formula	space group	system	expt.	method	remark	calculated lowest direct band-gap energy E_dir [eV]
ordered WS0.5Se1.5	Pmn21	-2.25% biaxial strain in the (001) plane	-	GW (G0W0@PBE)	-	1.324
lanthanum scandium oxide	I4/mcm	-	LaScO3 (Pnma): band gap 6.0 eV (onset of optical conductivity)	HSE06 hybrid DFT	-	4.715
mercury(II) sulfate	Pmn21	-	-	DFT (PBEsol)	-	1.878
wurtzite indium mononitride	-	-	band gap 0.7 eV (photoluminescence)	SCAN	doubtful: the gap is so narrow that the bands may be crossed or inverted	0.016
O6Si2Zr	C222	at 3 GPa	-	HSE06 hybrid DFT	-	7.042
AlAs2Br2Nb	-	free-standing 2D crystal	-	HSE06@PBE	-	1.381
dicesium trisulfide	Cmc21	-1% biaxial strain in the (010) plane	-	HSE06 hybrid DFT	-	2.491
layered lithium cobaltate	-	-	-	HSEsol	-	4.196
zincblende Si0.5Ge0.5	F-43m	-	-	revPBE	-	1.673
CdO5Sn2	Cmcm	-	-	PBE0	-	2.644
CdIn2Se4	P-42m	+1% biaxial strain in the (001) plane	unstrained CdIn2Se4 (P-42m): smallest direct gap 1.72 eV (photocurrent spectral response in a photoelectrochemical cell)	rev-vdW-DF2	-	0.788
HfO6Si2	C2	-	-	DFT (PBEsol)	-	5.310
BrCdI	-	free-standing 2D crystal, +0.8% biaxial strain in its plane	-	PBE0@PBE	-	4.334
GaAlBN3	P3m1	at 8 GPa	-	r2SCAN meta-GGA	-	3.993
Sn3CO8	P3m1	-	-	HSE06@PBE	-	1.747
BiCs3I9Sb	P3m1	on the lattice of Cs3BiSbBr9	-	DFT (PBE)	-	1.446
GaAlO3	Cm	+2.25% biaxial strain in the (001) plane, other dimensions held	GaAlO3 (alloy, R-3c): band gap 6.45 eV (film, XPS energy-loss onset)	DFT (PBEsol)	-	2.890
4H-stannic sulfide	-	-	SnS2 (CdI2 type (C6), P-3m1): smallest direct gap 2.88 eV (direct transition, optical absorption)	DFT-LDA	-	1.216
rhombohedral barium titanium oxide	R3m	-	BaTiO3 (tetragonal, P4mm): smallest direct gap 3.13 eV (single crystal, 298 K, from k^2 extrapolation, optical absorption edge)	WC	-	3.018
Pb3S2Se	P-3m1	-	-	B3LYP	-	1.535
strontium difluoride	Pnma	-	-	DFT-LDA	-	6.615
α-tin(II) diphosphate	P21/c	-1.5% biaxial strain in the (001) plane	-	DFT-LDA	-	3.271
ordered Sn0.5Ge0.5Sb2Te4	R-3m	-	-	r2SCAN meta-GGA	-	0.351
BiSbSeTe2	-	sheet	-	DFT (PBEsol)	-	1.144
trigermanium tetranitride	Fd-3m	on the lattice of Si3N4	-	GLLB-SC	-	4.845
2H-tungsten(IV) selenide	P63/mmc	+1.5% biaxial strain in the (0001) plane	WSe2 (P63/mmc): smallest direct gap 1.69 eV (as the energy of the A exciton, extrapolated to 0 K, by reflectance contrast spectroscopy, on a flake 20 nm thick)	revPBE	-	1.413
Al2AsSb	P3m1	+1% uniaxial strain along [1-100]	-	PBEsol0	-	1.679
BiS2Sb3Te4	R3m	+2.4% biaxial strain in the (001) plane, other dimensions held	-	HSE06 hybrid DFT	doubtful: the gap is so narrow that the bands may be crossed or inverted	0.121
ordered Hf0.5Zr0.25Ti0.25O2	I-42m	-	-	DFT (PBEsol)	-	3.486
O5SnW	Pmn21	at 9 GPa	-	r2SCAN meta-GGA	-	1.415
CO2	P3221	-	-	HSE06@PBE	-	8.774
ordered In0.5Al0.5P0.5As0.5	Pmm2	+1.2% biaxial strain in the (001) plane	-	PBE0	-	2.221